Calculated properties

When Pd4Se (P-421c) (-1% biaxial strain in the (001) plane) is calculated with LDA (VWN), the mean density of states in a window of roughly ±0.2 eV centred on E_F is 0.470 states/eV per atom.
We ran RPBE on CuSn4 (Ccce) (+2% biaxial strain in the (001) plane, other dimensions held) (remark: doubtful) and found that its mean density of states in a window of roughly ±0.2 eV centred on E_F is 0.471 states/eV per atom.
When Cd2Mn2SeTe3 (P3m1) (+0.5% uniaxial strain along [1-100]) is calculated with PBE, the mean density of states in a window of roughly ±0.2 eV centred on E_F is 0.304 states/eV per atom, the electron spin polarization in an energy window around E_F is -1.41 %, the max. atomic spin moment m_s is 4.249 Bohr magnetons, the strain energy is 0.064 meV/atom and the longitudinal stress in uniaxial tension (+) or compression (−) is 0.170 GPa.
When rhombohedral HfTiSi2 (R-3m) is calculated with PBE, the mean density of states in a window of roughly ±0.2 eV centred on E_F is 0.249 states/eV per atom and the average electron speed at the Fermi level is 3.924 10⁵ m/s.
When HfZr2CN2 (I4mm) (+1.6% biaxial strain in the (001) plane) is calculated with PBEsol, the mean density of states in a window of roughly ±0.2 eV centred on E_F is 0.279 states/eV per atom.
When FeB-type LaSi is calculated with r²SCAN+rVV10, the mean density of states in a window of roughly ±0.2 eV centred on E_F is 0.826 states/eV per atom.
When hexagonal NaPt3B (P6/mmm) is calculated with PBEsol, the mean density of states in a window of roughly ±0.2 eV centred on E_F is 0.299 states/eV per atom.
We ran PBE on Pb2FeTaO6 (P4/mmm) and found that its mean density of states in a window of roughly ±0.2 eV centred on E_F is 0.229 states/eV per atom, its electron spin polarization in an energy window around E_F is -53.21 % and its max. atomic spin moment m_s is 3.652 Bohr magnetons. When Pb2FeTaO6 (alloy, R3m) is measured, the ordered moment is 3.08 μB (for Fe, 10 K, neutron powder diffraction).
We ran r2SCAN on cubic ZrSe2 (Fm-3m) (remark: doubtful) and found that its mean density of states in a window of roughly ±0.2 eV centred on E_F is 0.271 states/eV per atom.
When rhombohedral PtCoSi4 (R-3m) (at 10 GPa) is calculated with WC, the mean density of states in a window of roughly ±0.2 eV centred on E_F is 0.180 states/eV per atom.
When trigonal In2NiSn (P3m1) is calculated with PBEsol, the mean density of states in a window of roughly ±0.2 eV centred on E_F is 0.534 states/eV per atom.
We ran r2SCAN on monoclinic TaNbC2 (C2/m) (+1.6% uniaxial strain along [001], other dimensions held) and found that its mean density of states in a window of roughly ±0.2 eV centred on E_F is 0.339 states/eV per atom, its strain energy is 4.909 meV/atom and its longitudinal stress in uniaxial tension (+) or compression (−) is 8.765 GPa.
When MoRu2Al (Fm-3m) is calculated with LDA, the mean density of states in a window of roughly ±0.2 eV centred on E_F is 0.873 states/eV per atom and the average electron speed at the Fermi level is 2.630 10⁵ m/s.
We ran LDA on NiSb2 (Pnnm) (-1.5% biaxial strain in the (010) plane, other dimensions held) and found that its mean density of states in a window of roughly ±0.2 eV centred on E_F is 0.398 states/eV per atom, its strain energy is 7.256 meV/atom and its average in-plane stress (tensile positive) is -3.980 GPa.
We ran MS2 on tetragonal LaNi2Sn2 (I4/mmm) (at 8 GPa) and found that its mean density of states in a window of roughly ±0.2 eV centred on E_F is 0.729 states/eV per atom.
When cubic YSi (Pm-3m) is calculated with PBE, the mean density of states in a window of roughly ±0.2 eV centred on E_F is 1.040 states/eV per atom, the average electron speed at the Fermi level is 4.393 10⁵ m/s and the ΔE relative to Cmcm is 437.1 meV/atom.
When hexagonal CrTaS4 (P-6m2) is calculated with LDA, the mean density of states in a window of roughly ±0.2 eV centred on E_F is 0.426 states/eV per atom.
When TiGe (R-3m) is calculated with LDA, the mean density of states in a window of roughly ±0.2 eV centred on E_F is 0.978 states/eV per atom and the average electron speed at the Fermi level is 3.727 10⁵ m/s.
We ran PBEsol on cubic Cu2CoSn (Fm-3m) (remark: not the ground state) and found that its mean density of states in a window of roughly ±0.2 eV centred on E_F is 0.787 states/eV per atom, its average electron speed at the Fermi level is 3.833 10⁵ m/s, its electron spin polarization in an energy window around E_F is -43.90 % and its max. atomic spin moment m_s is 0.856 Bohr magnetons.
We ran PBEsol on trigonal Ag2CuIn (P3m1) (+6.75% shear strain between [11-20] and [0001]) and found that its mean density of states in a window of roughly ±0.2 eV centred on E_F is 0.276 states/eV per atom, its average electron speed at the Fermi level is 10.01 10⁵ m/s, its strain energy is 7.681 meV/atom and its shear stress is 1.870 GPa.
We ran PBEsol on WRu (P-6m2) and found that its mean density of states in a window of roughly ±0.2 eV centred on E_F is 0.791 states/eV per atom and its average electron speed at the Fermi level is 5.154 10⁵ m/s.
When Sr2MnMoO6 (Fm-3m) (at 4.5 GPa) is calculated with PBE (remark: doubtful), the mean density of states in a window of roughly ±0.2 eV centred on E_F is 0.288 states/eV per atom, the electron spin polarization in an energy window around E_F is -59.90 % and the max. atomic spin moment m_s is 1.906 Bohr magnetons. As measured, Sr2MnMoO6 (P21/c) at ambient pressure has an ordered moment of 4.17 μB (for Mn, 1.8 K, neutron powder diffraction).
We ran r2SCAN on monoclinic HfTi2NbN4 (P2/m) (+2.25% shear strain between [100] and [010]) and found that its mean density of states in a window of roughly ±0.2 eV centred on E_F is 0.423 states/eV per atom.
We ran PBE on WMoN2 (P-3m1) (+2.4% biaxial strain in the (0001) plane) and found that its mean density of states in a window of roughly ±0.2 eV centred on E_F is 0.456 states/eV per atom, its average electron speed at the Fermi level is 6.911 10⁵ m/s, its strain energy is 22.30 meV/atom and its average in-plane stress (tensile positive) is 14.47 GPa.